DFT results

Compound & Symmetry & System & Method & Result & observed \\
\hline
CuHf$_2$B$_3$(0001) surface & P$\bar{3}$m1, #164 & - & DFT (r2SCAN) & surface energy γ 1.36 J/m² & - \\
VO$_5$As & P4/n, #85 & - & r2SCAN+D4 & elastic shear modulus 44 GPa; elastic modulus 101 GPa & - \\
Ag$_{47}$TlS$_{24}$ & Amm2, #38 & - & r2SCANh & net spin moment 0.00 Bohr magnetons per atom & - \\
TlNb13O33 & Pmmm & - & hybrid DFT (HSE06) & calculated bandgap energy 2.35 eV & - \\
Sr16Zr7PoO32 & P-1 & - & r2SCAN0 & net spin moment 0.00 Bohr magnetons per atom & - \\
TiBe3 & R-3m & - & r2SCAN+rVV10 & K$_0$ 130 GPa & - \\
NiIn14Ge6S28 & P-1 & - & r2SCANh & ρ$_{calc}$ 4.50 g/cm3; energy relative to the most stable decomposition products 88 meV per atom & - \\
GaNiLa$_2$O$_6$ & C2/m, #12 & - & r2SCAN+U & elastic shear modulus 63 GPa; elastic modulus 167 GPa & - \\
Cs$_{10}$P$_2$Te$_3$ & Cmmm, #65 & - & DFT (r2SCAN) & ρ$_{calc}$ 3.93 g/cm3; energy relative to the most stable decomposition products 25 meV per atom; cohesion energy 2.24 eV/atom; DOS at the Fermi level 0.04 per eV per atom & - \\
Ti3Bi & I4/mmm & - & DFT (PBEsol) & highest magnetic moment on any atom 0.47 Bohr magnetons; magnetization 0.13 T; magnitude of the spin polarisation P at the Fermi energy 26 %; energy by which FM order is favored over the best competing order 12 meV per magnetic atom & - \\
La$_{27}$BaAs$_{26}$ & Pm$\bar{3}$m, #221 & - & r2SCAN+rVV10 & ρ$_{calc}$ 6.87 g/cm3; energy relative to the most stable decomposition products 334 meV per atom; cohesion energy 5.06 eV/atom; DOS at the Fermi level 0.43 per eV per atom & - \\
MgGe$_2$Si$_6$Se$_2$ & P$\bar{3}$m1, #164 & - & r2SCAN+rVV10 & atomic volume 21.4 Å³/atom & - \\
Al$_2$PbO$_4$ & Ama2, #40 & - & DFT (r2SCAN) & atomic volume 14.2 Å³/atom & volume 14.14 Å³/atom (diffraction) \\
Pd4Pb & I4/m & (100) surface & DFT (r2SCAN) & electron work function 4.53 eV & - \\
GeSiSb$_2$As$_2$ & Pnma, #62 & H at an interstitial site & the study of a defect (r2SCAN+rVV10, against HSE06's band edges) & defect formation energy E$_f$ (E$_F$ at midgap, most favorable chemical potentials) 1.43 eV & - \\
MgSb$_2$O$_6$ & P321, #150 & - & r2SCAN+rVV10 & enthalpy of formation -2.00 eV/atom & MgSb2O6 (bystromite (tetragonal), P42/mnm): formation enthalpy -1743 kJ/mol, or -2.007 eV/atom (powder, 298.15 K, high-temperature oxide melt solution calorimetry) \\
SnZn$_2$O$_4$ & P4$_1$22, #91 & - & hybrid DFT (HSE06) & calculated smallest direct band-gap energy E$_g$,dir 3.30 eV; calculated band gap including spin-orbit coupling 3.30 eV & - \\
NiIrSb2 & Pnnm & (111) surface, no spin & r2SCAN+rVV10 & surface energy γ 1.44 J/m² & - \\
2H-MoTe2 & P63/mmc & - & HSE06 with spin-orbit coupling & calculated bandgap energy 1.15 eV & band gap 1.0 eV (2H) \\
InGa2Te3 & C2/m & Cd on In's site & the study of a defect (r2SCAN+rVV10, against HSE06's band edges) & defect formation energy E$_f$ (E$_F$ at midgap, most favorable chemical potentials) 0.33 eV & - \\
Rh$_6$Y$_2$B & Fm$\bar{3}$m, #225 & - & DFT (r2SCAN) & enthalpy of formation -0.75 eV/atom & - \\
Lu$_2$Si$_3$O$_3$N$_4$ & P$\bar{4}$2$_1$m, #113 & - & DFT (r2SCAN) & ρ$_{calc}$ 6.49 g/cm3; energy relative to the most stable decomposition products 67 meV per atom; cohesion energy 6.46 eV/atom & - \\
AlSF(113) surface & P4$_2$/mmc, #131 & - & DFT (PBEsol) & surface energy γ 0.84 J/m² & - \\
Mn$_4$Cs$_2$Se$_5$ & I4/m, #87 & - & r2SCAN+rVV10 & elastic shear modulus 14 GPa; elastic modulus 35 GPa & - \\